DFT results

Formula	Space group	System	Method	Remark	Result	experimental value
ScCo₄Al₈	I4/mmm	+1.6% biaxial strain in the (110) plane	LDA	-	average DOS within approximately ±0.4 eV of the Fermi level 0.657 states/eV per atom	-
AgCu₅Sn₂	Pm	+0.5% biaxial strain in the (001) plane	SevenNet-0 (machine-learned potential)	-	cell volume per atom 15 Å^3/atom	-
Hg₃S₂Te	C2	+3.6% biaxial strain in the (100) plane, other dimensions held	PBE+D3	-	computed direct band gap 0.655 eV	-
PdAu	R-3m	+1.5% biaxial strain in the (0001) plane	SevenNet-l3i5 (machine-learned potential)	-	E_strain 4.498 meV/atom; average of the two in-plane principal stresses (tension taken as positive) 2.797 GPa	-
CoAgCu	Imm2	-	EAM (force field)	-	cell volume per atom 14 Å^3/atom	-
InB₆Sb₇	Fmm2	-	PBE+D3(BJ)	-	cell volume per atom 23 Å^3/atom	-
Ga2CS	R3m	+2% uniaxial strain along [0001]	PBE	doubtful	direction-averaged optical dielectric constant 8.030; isotropically averaged refractive index n(λ → ∞) 2.834	-
SrTiO₃	Pm3̄m	on the lattice of SrHfO3	PBE	-	bulk elastic modulus 83 GPa	unstrained SrTiO3 (cubic perovskite, Pm-3m): bulk modulus 173.3 GPa
B2 TaRu	Pm-3m	-	MS2	-	cell volume per atom 15 Å^3/atom	volume 16.19 Å³/atom (diffraction)
NbMo	Cmm2	-0.5% biaxial strain in the (001) plane	PET-OMAD-S (machine-learned potential)	-	E_strain 0.668 meV/atom; average of the two in-plane principal stresses (tension taken as positive) -1.288 GPa	-
ordered MoS₀.₅Se₁.₅	-	sheet, -3% uniaxial strain along a shortest lattice vector	HSE06@PBE	-	computed electronic band gap 2.1 eV	-
SrPbZr₂O₆	P4/mmm	-	HSEsol	-	computed electronic band gap 4.4 eV	-